Calculated properties

Formula & Symmetry & Case & observed & Method & Remark & Result \\
\hline
calcium carbonate & Pnma & +2% biaxial strain in the (010) plane, other dimensions held & - & PBE+D3(BJ) & - & electron effective mass m* 1.43 m₀ \\
SnGeCO & P3m1 & - & - & MACE-MPA-0 (machine-learned potential) & - & volume per atom 16.8 A^3/atom \\
MoSSe & P-6m2 & +4.5% shear strain between [1-100] and [0001] & MoSSe (P3m1): band gap 1.96 eV (film, 1 layer, 13 K, scanning tunnelling spectroscopy) & HSE06 hybrid DFT & - & calculated electronic band gap 1.08 eV \\
Eu$_{2}$RuGe$_{3}$ (europium ruthenium germanide) & P6$_{3}$/mmc & - & - & PBE+U & - & volume per atom 23.2 A^3/atom \\
In$_{5}$GaAs$_{6}$ (indium gallium arsenide) & Pm & +1.5% biaxial strain in the (010) plane, other dimensions held & - & PET-OMAD-S (machine-learned potential) & - & E$_{strain}$ 4.924 meV/atom; average in-plane stress (σ$_{xx}$ + σ$_{yy}$)/2 (tensile > 0) 1.841 GPa \\
YScGaN$_{3}$ (yttrium scandium gallium nitride) & P3m1 & - & - & DFT (PBEsol) & - & one-third of the trace of the high-frequency dielectric tensor 9.863 \\
NbMoAl6 & P4/mmm & at 16 GPa & - & r²SCAN+SOC & - & DOS within ~0.2 eV of E$_{F}$ 0.364 states/eV per atom \\
Cd$_{2}$HfZrO$_{6}$ (cadmium hafnium zirconium oxide) & P4/mmm & - & - & SevenNet-0 (machine-learned potential) & - & polycrystalline shear modulus in the Voigt-Reuss-Hill approximation 49.41 GPa; VRH Young's modulus 133.5 GPa; elastic stiffness coefficient c$_{11}$ 212.4 GPa; elastic stiffness coefficient c$_{12}$ 154.3 GPa; elastic stiffness coefficient c$_{13}$ 80.90 GPa; elastic stiffness coefficient c$_{33}$ 286.1 GPa \\
WMo$_{2}$TaTe$_{8}$ (tungsten molybdenum tantalum telluride) & Pm & on the lattice of WMo2VTe8 & - & PBE+D3(BJ) & - & mean nearest-neighbour distance 2.733 Å; Ta-site bond length averaged over the 8 nearest neighbours 2.807 Å \\
HPbOCl & Pnma & +4.5% shear strain between [001] and [010] & - & rev-vdW-DF2 & - & hole eff. mass (directional harmonic avg.) 1.535 m₀; E$_{strain}$ 0.692 meV/atom; τ 0.289 GPa \\
CuHg$_{4}$As$_{3}$ (copper mercury arsenide) & P$\bar{6}$m2 & - & - & DFT (PBEsol) & - & mass per unit volume 10.23 g/cm3; mean nearest-neighbour distance 2.741 Å; unit-cell parameter a 4.731 Å; unit-cell edge length c 9.133 Å; mean first-shell distance ⟨R⟩ for the Hg site 2.935 Å \\
CoCu3Al3 & Imm2 & +2.25% biaxial strain in the (100) plane & - & MACE-MPA-0 (machine-learned potential) & - & E$_{strain}$ 7.637 meV/atom; average in-plane stress (σ$_{xx}$ + σ$_{yy}$)/2 (tensile > 0) 4.229 GPa \\
GaAlAsSb & I2$_{1}$2$_{1}$2$_{1}$ & - & - & PET-OMAD-S (machine-learned potential) & - & formation enthalpy -0.23 eV/atom \\
indium(III) nitride & F$\bar{4}$3m & - & - & MACE-MPA-0 (machine-learned potential) & - & polycrystalline shear modulus in the Voigt-Reuss-Hill approximation 46.88 GPa; VRH Young's modulus 123.4 GPa; elastic stiffness coefficient c$_{11}$ 147.2 GPa; elastic stiffness coefficient c$_{12}$ 93.87 GPa; elastic stiffness coefficient c$_{44}$ 68.38 GPa; ν$_{H}$ 0.316 \\
layered LiTiO$_{2}$ & - & +1.6% uniaxial strain along [1-100], other dimensions held & - & DFT (PBE) & - & DOS(E$_{F}$) 0.451 states/eV per atom; ⟨v$_{F}$⟩ 3.857 10⁵ m/s; E$_{strain}$ 2.594 meV/atom; uniaxial stress (tension positive) 4.488 GPa \\
InBNP & P3m1 & - & - & MACE-MPA-0 (machine-learned potential) & - & volume per atom 14.2 A^3/atom \\
BaCaSn$_{2}$O$_{6}$ (barium calcium tin oxide) & P4/mmm & - & - & r2SCAN meta-GGA & - & mass per unit volume 6.251 g/cm3; mean nearest-neighbour distance 2.194 Å; unit-cell parameter a 4.080 Å; unit-cell edge length c 8.153 Å; Ca-site bond length averaged over the 12 nearest neighbours 2.843 Å \\
Pt$_{2}$AgZn intermetallic & P4/mmm & - & - & DFT (PBE) & - & volume per atom 15.6 A^3/atom \\
SrCuOTe & Cmcm & - & - & HSE06 hybrid DFT & - & calculated electronic band gap 0.00 eV \\
palladium selenite & - & sheet & - & DFT (PBEsol) & - & ionization energy 5.31 eV \\
rutile GeO2 & P42/mnm & +1% biaxial strain in the (001) plane & unstrained GeO2 (rutile, P42/mnm): band gap 4.6 eV & HSE06@PBE & - & calculated lowest direct band-gap energy E$_{dir}$ 2.881 eV \\
Sn$_{4}$S$_{5}$Se$_{3}$ & P3m1 & +2.4% biaxial strain in the (0001) plane & - & PBE+D3(BJ) & - & electron effective mass m* 0.34 m₀ \\
edgarbaileyite (Hg$_{6}$Si$_{2}$O$_{7}$) & - & +2% biaxial strain in the (010) plane, other dimensions held & - & DFT (PBEsol) & - & average in-plane stress (σ$_{xx}$ + σ$_{yy}$)/2 (tensile > 0) 4.878 GPa \\
InGa$_{2}$AlO$_{6}$ (indium gallium aluminum oxide) & R3 & +0.5% biaxial strain in the (0001) plane & - & MACE-MPA-0 (machine-learned potential) & - & volume per atom 10.5 A^3/atom \\
MgCdHgSe$_{3}$ (magnesium cadmium mercury selenide) & P3m1 & - & - & DFT (PBEsol) & doubtful: the gap is so narrow that the bands may be inverted & hole eff. mass (directional harmonic avg.) 0.097 m₀ \\
tetradymite-type Sb$_{2}$SeTe$_{2}$ & R$\bar{3}$m & +2% biaxial strain in the (0001) plane & unstrained Sb2SeTe2 (R-3m): band gap 0.34 eV (296 K, optical transmission) & HSE06 hybrid DFT & doubtful: the step to a band edge, which was taken from another method's bands, may not hold here & calculated electronic band gap 0.00 eV \\
gallium niobate & Cmmm & +1% biaxial strain in the (001) plane & - & DFT (PBE) & - & E$_{strain}$ 2.000 meV/atom; average in-plane stress (σ$_{xx}$ + σ$_{yy}$)/2 (tensile > 0) 3.146 GPa \\
Pb$_{2}$SSe & R$\bar{3}$m & +0.75% biaxial strain in the (0001) plane & - & PET-MAD-S 1.6 (machine-learned potential) & - & min. optical phonon freq. at Γ (imag. as negative) 45.12 cm-1 \\
PtCuAl$_{4}$ intermetallic & P4/mmm & - & - & MACE-MPA-0 (machine-learned potential) & - & volume per atom 17.1 A^3/atom \\
BiNbSe$_{2}$Te$_{2}$ & P$\bar{6}$m2 & - & - & PW91 & - & DOS within ~0.2 eV of E$_{F}$ 0.684 states/eV per atom \\
ZnMn$_{2}$Se$_{4}$ (zinc manganese selenide) & Fd$\bar{3}$m & +1.5% uniaxial strain along [001], other dimensions held & - & DFT (PBE) & - & total magnetic moment per atom 1.11 μB per atom \\
CuAsN2 & I-42d & on the lattice of CuPN2 & - & DFT-LDA & - & mean nearest-neighbour distance 1.786 Å; As-site bond length averaged over the 4 nearest neighbours 1.745 Å \\